formula, symmetry, theory, volume [Å³ per atom], measured
Ag3Cu2Cl5, C2/m, PBE, 22.3, -
Cs₄WSeO₆, "P3, No. 143", PET-OMat-S+D3(BJ) (machine-learned potential), 27.1, -
zirconium tantalum niobium nitride (ZrTa₂Nb₃N₆), "Pm, No. 6", SevenNet-l3i5 (machine-learned potential), 11.1, -
Al₃B₅N₈, "Cm, No. 8", PET-OMat-S (machine-learned potential), 7.7, -
yttrium scandium nitride (Y₂Sc₃N₅), "C2/m, No. 12", PBEsol, 12.4, -
MgZnO2, Cm, PBEsol, 11.9, -
silver lead gold antimonide (Ag₃Pb₃AuSb), "Pmm2, No. 25", PET-OMat-S (machine-learned potential), 25.2, -
niobium tungsten silicide (NbWSi₄), "C2/m, No. 12", SevenNet-l3i5 (machine-learned potential), 14.3, -
CaCdSbI, Pmm2, WC, 41.5, -
CsKF2, P4/mmm, PET-MAD-S 1.6 (machine-learned potential), 23.7, -
chalcopyrite CuGaSe₂, -, CHGNet 0.3.0 (machine-learned potential), 22.5, "volume = 21.76 Å³/atom (293 K, diffraction)"
alpha-WO₃, "P4/ncc, No. 130", PET-OMAD-S (machine-learned potential), 13.7, volume = 13.74 Å³/atom (diffraction)